DFT results

L12 FePd3 by MEAM (force field) → cell volume per atom 14.2 A^3/atom
ZrNbFe2 (P4/mmm) by HSE06 (remark: doubtful) → cell volume per atom 16.9 A^3/atom
Mg2Sc2MoWO8 (C2/m), -0.75% uniaxial strain along [010] by PBEsol (remark: not the ground state) → cell volume per atom 11.3 A^3/atom
Rh3PtB4 (C222) by r2SCAN → cell volume per atom 13.1 A^3/atom
CuAgZnSiS4 (I-4) by PET-OMAD-S (machine-learned potential) → cell volume per atom 18.8 A^3/atom
HfZrTa2Ge2 (I4mm) by optB86b-vdW → cell volume per atom 18.3 A^3/atom
Zn4SSe3 (Cm) by PBEsol → cell volume per atom 21.5 A^3/atom
Zr5Zn (P-62m) by PET-OMAD-S (machine-learned potential) → cell volume per atom 20.9 A^3/atom
Ga8TeSe7 (P3m1) by r2SCAN+D3(BJ) → cell volume per atom 25.3 A^3/atom
CaScLi2Ga2 (P-3m1), (0001)-plane biaxial strain: +1.5% by r2SCAN → cell volume per atom 21.2 A^3/atom
2H-copper aluminum dioxide (P63/mmc), (11-20)-plane biaxial strain: +1% by rigid-ion Morse (force field) → cell volume per atom 10.0 A^3/atom; vs experimental value: unstrained CuAlO2 (P63/mmc): volume = 9.99 Å³/atom (diffraction)
strontium acetylide-I, (110)-plane biaxial strain: +1.2% by vdW-DF-cx → cell volume per atom 19.2 A^3/atom; vs experimental value: unstrained SrC2 (I4/mmm): volume = 19.09 Å³/atom (diffraction)